* K3LaF6 (P21/c): GGA-PBE formation energy -3.30 eV per atom
* Pa2VO6 (C2/c): r2SCAN+rVV10 computed min. direct gap 0.16 eV
* LuAgCu4S4 (P21/c): HSE total magnetic moment per atom 0.00 μB/atom
* NaLu2OF5 (P1): r²SCAN G-modulus 59.9 GPa, Young's modulus of elasticity 153 GPa
* Lu2Rh14In3 (R-3m): r²SCAN atomic volume 16.5 Å³ per atom
* CrFeRhGe (I-4m2): r²SCAN largest local moment 2.90 Bohr magnetons, saturation magnetization 0.00 T, abs((N_↑ − N_↓)/(N_↑ + N_↓)) at E_F 0.0 %, ferromagnetic stabilization energy relative to the lowest competing magnetic order -161 meV per magnetic atom; vs measured: CrFeRhGe (alloy, Fm-3m): saturation moment per atom 0.725 μB (3 K, saturation magnetisation from M-H curve)
* BaCoS2 (Cmcm): HSE atomic volume 24.4 Å³ per atom; vs measured: BaCoS2 (Cmme): volume 23.35 Å³/atom (295 K, diffraction)
* TaCrGe (P-62m), NSP calculation: r²SCAN atomic volume 14.4 Å³ per atom
* Ta3ReS6 (P6322), compare: mixture: LDA against the same mixture E(compound) − E(competing-phase mixture) in DFT-LDA 21 meV/atom
* NiFe5O8 (C2/m): r2SCAN+U largest local moment 3.95 Bohr magnetons, saturation magnetization 0.47 T, ferromagnetic stabilization energy relative to the lowest competing magnetic order -196 meV per magnetic atom
* Li6Mg3Bi4 (R3m): r²SCAN formation energy -0.55 eV per atom
* BaMn(CO3)2 (P63/m): r2SCAN+rVV10 density 4.06 g/cc, decomposition energy (negative if stable) 17 meV/atom, cohesive energy 5.94 eV per atom
* NpCoB4 (P4/mmm): r²SCAN decomposition energy (negative if stable) -32 meV/atom, density of states at the Fermi level 0.26 per eV per atom
* Na5LuO4 (C2): r²SCAN total magnetic moment per atom 0.00 μB/atom
* NiF2 (P-3m1): r2SCAN+U+rVV10 computed band gap 4.91 eV; vs measured: NiF2 (P42/mnm): band gap 9.0 eV
* Li2MgSnS4 (Pmn21): r2SCAN+rVV10 density 2.70 g/cc, decomposition energy (negative if stable) 6 meV/atom, cohesive energy 3.82 eV per atom